Calculated properties

formula  symmetry  system  experimental value  method  remark  result
BiMnCs  P4/nmm  -  -  r2SCAN  -  net spin moment 0.0 μB per atom
TaLuN₃  Pbam  -  -  r2SCAN  -  net spin moment 0.0 μB per atom
Mg₂PCl  R-3m  -  -  r2SCAN+rVV10  -  cell volume per atom 20 Å³ per atom
B2O3  Cmcm  no spin  B2O3 (amorphous, glass): density = 1.83 g/cm³ (water-free reference density); B2O3 (phase not stated): cohesive energy = 6.467 eV per atom (heats of formation)  r2SCAN+rVV10  -  volumetric mass density 2.44 g/cm³; cohesion energy 6.77 eV atom⁻¹
Ba₂CoO₅  Cmcm  -  -  r2SCAN+U  -  formation enthalpy -2.0 eV atom⁻¹
ReVGe₂As₂  P2₁/m  -  -  r2SCAN  -  formation enthalpy -0.2 eV atom⁻¹
PHF₂  Pnma  -  -  HSE06  -  computed smallest direct gap 4.75 eV
olivine-type FeCaSiO₄  -  -  -  r2SCAN+U  -  net spin moment 0.0 μB per atom
ordered Cs₀.₅Li₁.₅CdSe₂  P3m1  -  -  HSE06  -  computed bandgap 2.0 eV
NaBC  P-6m2  -  -  r2SCAN+rVV10  -  net spin moment 0.0 μB per atom
FeCoS₄  P2₁/c  double counting: fixed, kelvin: 600  -  PBEsol+DMFT at 600 K with a fixed double counting, paramagnetic  -  paramagnetic DMFT band gap 0.0 eV; m*/m_DFT from DMFT 2.9; DMFT electronic specific heat coefficient per formula unit 34.3 mJ/(mol K²); DMFT long-time local moment along one axis in the paramagnetic state, maximum over sites 0.8 Bohr magnetons; largest DMFT instantaneous on-site magnetic moment (z component) 1.49 Bohr magnetons
ZrMg  Pm-3m  -  -  r2SCAN  -  G-modulus 34 GPa; Young modulus 88 GPa
Al₃MoTi₄  I4/mmm  -  -  r2SCAN  -  G-modulus 54 GPa; Young modulus 144 GPa
Mn₂LuC₂  P-3m1  -  -  r2SCAN  -  largest local moment 1.84 Bohr magnetons; saturation magnetization 0.00 T; unsigned degree of spin polarisation at EF 0.0 %; magnetic energy difference ΔE = E_other − EFM (lowest-energy other order) -34 meV per magnetic atom
cubic sodium tetraselenophosphate  -  -  -  r2SCAN  -  formation enthalpy -0.9 eV atom⁻¹
LiRbSi₂O₅  Pca2₁  -  -  r2SCAN  -  volumetric mass density 3.11 g/cm³; formation energy ΔEcp relative to the most competing phases -21 meV atom⁻¹; cohesion energy 5.68 eV atom⁻¹
OsCr₂V₃Si₂  P-4m2  -  -  r2SCAN  -  cell volume per atom 13 Å³ per atom
RbNaFeO₅P  P2₁/m  -  -  r2SCAN  -  cell volume per atom 16 Å³ per atom
rhombohedral perovskite CuLaO₃  -  -  volume = 11.54 Å³/atom (diffraction)  r2SCAN  -  cell volume per atom 11 Å³ per atom
Ba₈O₁₈  Immm  -  -  r2SCAN  -  net spin moment 0.0 μB per atom
Mg₅Dy  P2₁/m  -  -  PBE  4f moments left out  net spin moment 0.0 μB per atom
CuB₆S₃  R-3  -  -  r2SCAN  -  formation enthalpy -0.2 eV atom⁻¹
ZnBiO₂Cl  P4mm  compare: mixture  -  PBEsol against the same mixture  -  E(compound) − E(competing-phase mixture) in PBEsol 35 meV atom⁻¹
Li2ZrV2O5  C2/c  -  -  r2SCAN  -  cell volume per atom 10 Å³ per atom